{"compound": "cubic Ga4ZnMgO8", "space_group": "F-43m", "method": "GFN1-xTB (tight binding)", "shear modulus (Hill average) [GPa]": 37.61, "Young's modulus (Hill average) [GPa]": 99.89, "elastic constant C11 [GPa]": 124.2, "elastic constant C12 [GPa]": 83.04, "elastic constant C44 [GPa]": 56.31, "Poisson's ratio (Hill average)": 0.328}
{"compound": "hexagonal mercury(II) oxide (HgO)", "space_group": "P63mc", "method": "revPBE", "shear modulus (Hill average) [GPa]": 5.71, "Young's modulus (Hill average) [GPa]": 16.74, "energy relative to the zinc blende structure [meV/atom]": -8.33, "transverse speed of sound in a polycrystal [km/s]": 0.771, "elastic Debye temperature [K]": 98.72}
{"compound": "cubic W3Fe5", "space_group": "Im-3m", "method": "EAM (force field)", "shear modulus (Hill average) [GPa]": 105.0, "Young's modulus (Hill average) [GPa]": 277.3, "elastic constant C11 [GPa]": 350.9, "elastic constant C12 [GPa]": 210.6, "elastic constant C44 [GPa]": 137.6}
{"compound": "TiPtAl2", "space_group": "Fm-3m", "system": "on the lattice of TiNiAl2", "method": "PET-OMat-S (machine-learned potential)", "shear modulus (Hill average) [GPa]": 59.00, "Young's modulus (Hill average) [GPa]": 160.1, "elastic constant C11 [GPa]": 241.0, "elastic constant C12 [GPa]": 159.2, "elastic constant C44 [GPa]": 75.42, "Poisson's ratio (Hill average)": 0.357}
{"compound": "WSiC2", "space_group": "P3m1", "method": "PET-OMat-S (machine-learned potential)", "shear modulus (Hill average) [GPa]": 80.24, "Young's modulus (Hill average) [GPa]": 214.3, "elastic constant C11 [GPa]": 331.1, "elastic constant C12 [GPa]": 176.5, "elastic constant C13 [GPa]": 121.6, "elastic constant C33 [GPa]": 457.9}
{"compound": "Sb", "space_group": "Pm-3m", "method": "PET-OMAD-S (machine-learned potential)", "shear modulus (Hill average) [GPa]": 30.74, "Young's modulus (Hill average) [GPa]": 79.12, "elastic constant C11 [GPa]": 144.9, "elastic constant C12 [GPa]": 20.36, "elastic constant C44 [GPa]": 18.35, "experimental value": "Sb (rhombohedral, R-3m): Young's modulus = 78 GPa; Sb (trigonal, R-3m): shear modulus = 20 GPa"}
{"compound": "Ti3Co3Ge2Si", "space_group": "P-6", "method": "SevenNet-0 (machine-learned potential)", "shear modulus (Hill average) [GPa]": 49.04, "Young's modulus (Hill average) [GPa]": 134.2, "elastic constant C11 [GPa]": 215.2, "elastic constant C12 [GPa]": 130.2, "elastic constant C13 [GPa]": 152.1, "elastic constant C33 [GPa]": 241.7}
{"compound": "orthorhombic In4As3Sb", "space_group": "Amm2", "method": "PET-MAD-S 1.6+D3(BJ) (machine-learned potential)", "shear modulus (Hill average) [GPa]": 21.98, "Young's modulus (Hill average) [GPa]": 57.97, "Poisson's ratio (Hill average)": 0.319, "Vickers hardness (empirical estimate) [GPa]": 3.319, "longitudinal speed of sound in a polycrystal [km/s]": 3.818, "transverse speed of sound in a polycrystal [km/s]": 1.970}
{"compound": "SnCSi14", "space_group": "P-42m", "method": "DFT-PBEsol", "shear modulus (Hill average) [GPa]": 57.18, "Young's modulus (Hill average) [GPa]": 143.3, "elastic constant C11 [GPa]": 157.4, "elastic constant C12 [GPa]": 67.91, "elastic constant C13 [GPa]": 66.87, "elastic constant C33 [GPa]": 151.8}
{"compound": "tetragonal VHfS4", "space_group": "P-4m2", "method": "MACE-MPA-0 (machine-learned potential)", "remark": "doubtful", "shear modulus (Hill average) [GPa]": 19.47, "Young's modulus (Hill average) [GPa]": 54.92, "Poisson's ratio (Hill average)": 0.410, "longitudinal speed of sound in a polycrystal [km/s]": 4.863, "transverse speed of sound in a polycrystal [km/s]": 1.896, "elastic Debye temperature [K]": 242.9}
{"compound": "tetragonal Cd2Ni3Co3N2", "space_group": "P4mm", "method": "PET-OMat-S (machine-learned potential)", "shear modulus (Hill average) [GPa]": 74.83, "Young's modulus (Hill average) [GPa]": 197.6, "energy relative to the Pmmm order [meV/atom]": -3.967}
{"compound": "Ru3PtNi3Ge4", "space_group": "P3m1", "method": "MACE-MPA-0 (machine-learned potential)", "shear modulus (Hill average) [GPa]": 43.52, "Young's modulus (Hill average) [GPa]": 121.5, "elastic constant C11 [GPa]": 285.3, "elastic constant C12 [GPa]": 198.5, "elastic constant C13 [GPa]": 147.4, "elastic constant C33 [GPa]": 231.1}
{"compound": "GaBAsSb", "space_group": "R3m", "method": "MACE-MPA-0 (machine-learned potential)", "shear modulus (Hill average) [GPa]": 11.32, "Young's modulus (Hill average) [GPa]": 31.85, "elastic constant C11 [GPa]": 104.9, "elastic constant C12 [GPa]": 56.60, "elastic constant C13 [GPa]": 33.95, "elastic constant C33 [GPa]": 71.63}
{"compound": "Sr2MgWO6", "space_group": "Fm-3m", "method": "DFT-PBE", "shear modulus (Hill average) [GPa]": 81.70, "Young's modulus (Hill average) [GPa]": 202.7, "elastic constant C11 [GPa]": 232.7, "elastic constant C12 [GPa]": 79.22, "elastic constant C44 [GPa]": 85.18}
{"compound": "GaAs", "space_group": "Pa-3", "system": "on the lattice of InAs", "method": "GFN1-xTB (tight binding)", "shear modulus (Hill average) [GPa]": 25.10, "Young's modulus (Hill average) [GPa]": 61.21, "elastic constant C11 [GPa]": 73.02, "elastic constant C12 [GPa]": 17.95, "elastic constant C44 [GPa]": 23.60, "Poisson's ratio (Hill average)": 0.219, "experimental value": "unstrained GaAs (F-43m): shear modulus = 46.6 GPa, Young's modulus = 117 GPa, Poisson's ratio = 0.24"}
{"compound": "monoclinic Mo2WCr3N6", "space_group": "Cm", "method": "SevenNet-l3i5 (machine-learned potential)", "shear modulus (Hill average) [GPa]": 125.5, "Young's modulus (Hill average) [GPa]": 325.5}